When a (10-10) slab of ZnO (zinc monoxide) (t<sub>film</sub> = 11.2 Å) is calculated with HSE06, the electron affinity χ is 4.44 eV. As measured, it has an electron affinity of 4.6 eV ((10-10) face).

When GeSc<sub>2</sub>SeTe<sub>3</sub>(010) [Imm2] (t<sub>film</sub> = 11.6 Å) is calculated with LDA, the electron affinity χ is 4.43 eV.

We ran PBE on InGaAsBi(11-20) [R3m] (t<sub>film</sub> = 8.9 Å) and found that its electron affinity χ is 3.94 eV.

When ZrMgN<sub>2</sub>(11-20) [R-3m] (t<sub>film</sub> = 6.4 Å) is calculated with PBE, the electron affinity χ is 2.31 eV.

When a freestanding sheet of ordered Hf<sub>0.5</sub>Zr<sub>0.5</sub>SSe [C2/m] (2-layer stack) is calculated with PBE+D3(BJ), the electron affinity χ is 5.31 eV.

When a freestanding sheet of ordered In<sub>0.5</sub>Ga<sub>0.5</sub>S [P6<sub>3</sub>mc] (1 layer thick) is calculated with r²SCAN (remark: doubtful), the electron affinity χ is 4.03 eV.

When the (010) surface of Ge3Sn [P21/m] (8.2 Å film, hydrogen-capped) is calculated with PBEsol, the electron affinity χ is 3.56 eV.

When a sheet of W4S7Te [Cm] (2 layers) is calculated with PBE+D3(BJ) (remark: doubtful), the electron affinity χ is 4.57 eV.

When a freestanding sheet of Pt<sub>3</sub>HfS<sub>3</sub>Se<sub>5</sub> [Pm] (1 layer thick) is calculated with r2SCAN+D3(BJ) (remark: doubtful), the electron affinity χ is 4.79 eV.

When CuCoHf<sub>2</sub>Ge<sub>2</sub>(11-20) [R3m] (t<sub>film</sub> = 8.2 Å) is calculated with PBE, the electron affinity χ is 4.11 eV.

When ordered Mg<sub>0.5</sub>Zn<sub>0.5</sub>S<sub>0.5</sub>Se<sub>0.5</sub>(11-20) [P3m1] (t<sub>film</sub> = 12.1 Å) is calculated with LDA, the electron affinity χ is 4.10 eV.

We ran PBE on the (010) surface of LaLuO3 [P21/m] (3.8 Å film) and found that its electron affinity χ is 1.57 eV.

When a (110) slab of AlAs (aluminium arsenide) (t<sub>film</sub> = 14.2 Å) is calculated with SCAN, the electron affinity χ is 4.44 eV. Measurements on AlAs (F-43m) find an electron affinity of 3.5 eV (approximate value).

We ran rev-vdW-DF2 on a freestanding sheet of orthorhombic germanium(II) selenide (3-layer stack) and found that its electron affinity χ is 3.85 eV. In experiments on GeSe (Pnma), the electron affinity is 4.27 eV (ionisation energy less the band gap).

We ran PBEsol on Sr2PbO4-type dicadmium stannate(010) (t<sub>film</sub> = 10.0 Å) and found that its electron affinity χ is 5.28 eV.

When wurtzite boron monophosphide(11-20) (t<sub>film</sub> = 11.2 Å) is calculated with LAK, the electron affinity χ is 4.45 eV.

When ordered In<sub>0.5</sub>Ga<sub>0.5</sub>P<sub>0.5</sub>As<sub>0.5</sub>(11-20) [R3m] (t<sub>film</sub> = 4.1 Å) is calculated with PBE, the electron affinity χ is 3.62 eV.

When YAlO<sub>3</sub>(11-20) [P3m1] (t<sub>film</sub> = 9.9 Å) is calculated with HSE06@PBE, the electron affinity χ is 1.51 eV.

We ran HSE06@PBE on SnPb<sub>2</sub>S<sub>3</sub>(010) [P2<sub>1</sub>/m] (t<sub>film</sub> = 6.3 Å) and found that its electron affinity χ is 3.74 eV.

We ran HSE06@PBE on a freestanding sheet of BiSbTe<sub>3</sub> and found that its electron affinity χ is 4.08 eV.

When a (10-11)-oriented film of LiNbO<sub>3</sub> (lithium metaniobate) (ca. 9 Å thick, outermost oxygen exchanged for selenium) is calculated with PBE, the electron affinity χ is 4.53 eV.

We ran HSE06@PBE on a (100) slab of HfO<sub>2</sub> (hafnium(IV) oxide) [P4<sub>2</sub>/nmc] (t<sub>film</sub> = 7.1 Å) and found that its electron affinity χ is 1.46 eV. When HfO2 (phase not stated) is measured, the electron affinity is 2.7 eV.

We ran PBE on Al<sub>2</sub>GaAs<sub>3</sub>(100) [Imm2] (t<sub>film</sub> = 12.1 Å) and found that its electron affinity χ is 4.14 eV.

When a (111) slab of diamond (carbon) (H-passivated thin film, t = 6.2 Å) is calculated with r²SCAN, the electron affinity χ is 0.57 eV.

We ran RPBE+D3 on the (010) surface of Al2GaP2As [Imm2] (7.9 Å film) and found that its electron affinity χ is 3.96 eV.

When the (100) surface of GaAl4As5 [I-4] (18.0 Å film) is calculated with HSE06, the electron affinity χ is 4.15 eV.

When a freestanding sheet of 2H-tungsten(IV) telluride [P6<sub>3</sub>/mmc] (2-layer stack) is calculated with HSE06@PBE, the electron affinity χ is 3.33 eV.

When Ga at the Cr position in a sheet of GeCrTe<sub>3</sub> (1 out of 6) is calculated with PBEsol, the electron affinity χ is 4.79 eV.

When a (001)-oriented film of CsCl (caesium chloride) (ca. 11 Å thick, outermost cesium exchanged for silver) is calculated with HSE06, the electron affinity χ is 5.22 eV.

When AgCsCl<sub>2</sub>(001) [Cmcm] (t<sub>film</sub> = 11.6 Å) is calculated with RPBE+D3(BJ), the electron affinity χ is 2.50 eV.

When a freestanding sheet of Sb<sub>2</sub>Se<sub>2</sub>Te [R-3m] (3-layer stack) is calculated with PBE+D3(BJ), the electron affinity χ is 4.65 eV.

We ran rev-vdW-DF2 on a freestanding sheet of MoW<sub>2</sub>S<sub>3</sub>Se<sub>3</sub> [Cm] (2-layer stack) (remark: doubtful) and found that its electron affinity χ is 4.35 eV.